formula; space group; theory; remark; result; experimental value
ordered Cs0.75Na0.25O2; C2/m; SevenNet-l3i5 (machine-learned potential); -; "polycrystalline shear modulus in the Voigt-Reuss-Hill approximation 7.54 GPa; Young's modulus E in the Hill approximation 20.06 GPa; polycrystalline Poisson's ratio ν (Hill average) 0.329; longitudinal acoustic velocity (polycrystalline average) 2.896 km s⁻¹; S-wave velocity of the polycrystalline material 1.461 km s⁻¹; Debye temperature from elastic constants 175.3 K"; -
ScAgTe2; I-42d; SCAN; doubtful: it includes the strain energy of another functional's geometry; formation enthalpy -0.73 eV per atom; -
PbCoC2O6; R-3m; r²SCAN; -; "density of states within about 0.2 eV of the Fermi energy 0.468 states/eV per atom; DOS spin polarization near E_F -100 %; maximum local spin moment 2.678 μ_B"; -
hexagonal ZrO; -; CHGNet 0.3.0 (machine-learned potential); -; volume 13.4 Å^3/atom; ZrO (Fm-3m): volume 12.33 Å³/atom (diffraction)